With GFN1-xTB (tight binding), we obtain for hexagonal MoSe2 in P-6m2, #187 (at 0.5 GPa) (remark: doubtful: it relaxed to a cell whose proportions differ from the given one's by over 8%) a reciprocal of the direction-averaged inverse hole effective mass of 1.900 m₀. When MoSe2 (P63/mmc) is measured, the hole mass is 0.6 m_e (monolayer, 80 K, micro-ARPES).
With DFT-r2SCAN, we obtain for orthorhombic Be2Cd3Se4Te in Imm2, #44 (remark: doubtful) a reciprocal of the direction-averaged inverse hole effective mass of 0.350 m₀.
With DFT-PBEsol, we obtain for Na2ScBiSe2S2 in P2/m a reciprocal of the direction-averaged inverse hole effective mass of 0.398 m₀.
Calculations on YAgS2 in C2/m with DFT (LDA) yield a reciprocal of the direction-averaged inverse hole effective mass of 0.414 m₀.
With r2SCAN+D3(BJ), we obtain for hexagonal WSSe in P-6m2, #187 (+1% biaxial strain in the (0001) plane, other dimensions held) a reciprocal of the direction-averaged inverse hole effective mass of 0.683 m₀, a total energy per atom referenced to zero strain of 3.177 meV per atom and an average in-plane stress (σ_xx + σ_yy)/2 (tensile > 0) of 2.700 GPa.
Calculations on rhombohedral Ag3GeF7 in R3m, #160 (+3% uniaxial strain along [11-20]) with TASK (remark: doubtful) yield a reciprocal of the direction-averaged inverse hole effective mass of 4.389 m₀.
With DFT-PBEsol, we obtain for Sr2YBiO2Te3 in Cm (+1.2% biaxial strain in the (001) plane) a reciprocal of the direction-averaged inverse hole effective mass of 0.558 m₀, a total energy per atom referenced to zero strain of 1.711 meV per atom and an average in-plane stress (σ_xx + σ_yy)/2 (tensile > 0) of 0.886 GPa.
With DFT (LDA), we obtain for tetragonal Cu4UO5 in I4/m, #87 (remark: doubtful) a reciprocal of the direction-averaged inverse hole effective mass of 2.313 m₀.
Calculations on hexagonal RbPbP in P6_3mc, #186 with rSCAN yield a reciprocal of the direction-averaged inverse hole effective mass of 0.484 m₀.
With DFT-PBEsol, we obtain for AgGaTe2 in I-42d (+1% uniaxial strain along [110], other dimensions held) (remark: doubtful: the gap is so narrow that the bands may be inverted) a reciprocal of the direction-averaged inverse hole effective mass of 0.072 m₀.
Calculations on rhombohedral ordered Ge1.5Si1.5N4 in R3, #146 (+3% uniaxial strain along [0001]) with GLLB-SC (remark: doubtful) yield a reciprocal of the direction-averaged inverse hole effective mass of 1.427 m₀.
With rVV10, we obtain for triclinic C12H14N4O6Zn in P-1, #2 (at 0.5 GPa) (remark: doubtful) a reciprocal of the direction-averaged inverse hole effective mass of 2.920 m₀.
With r2SCAN+rVV10, we obtain for monoclinic ZnCdHg4Se2Te4 in C2, #5 a reciprocal of the direction-averaged inverse hole effective mass of 0.656 m₀.
With DFT (LDA), we obtain for trigonal LiIrS2 in P-3m1, #164 a reciprocal of the direction-averaged inverse hole effective mass of 0.687 m₀, a shear modulus (VRH average) of 48.58 GPa, a VRH Young's modulus of 122.4 GPa, an elastic stiffness constant C11 of 217.9 GPa and an elastic stiffness constant C12 of 72.90 GPa.
With BLYP, we obtain for rhombohedral LaKSeTe in R3m, #160 a reciprocal of the direction-averaged inverse hole effective mass of 0.660 m₀, a shear modulus (VRH average) of 15.09 GPa, a VRH Young's modulus of 37.63 GPa, an elastic stiffness constant C11 of 52.19 GPa and an elastic stiffness constant C12 of 15.42 GPa.
Calculations on SO2Cl2 in Fdd2 (at 2 GPa) with HSE06+D3 (remark: doubtful) yield a reciprocal of the direction-averaged inverse hole effective mass of 5.322 m₀.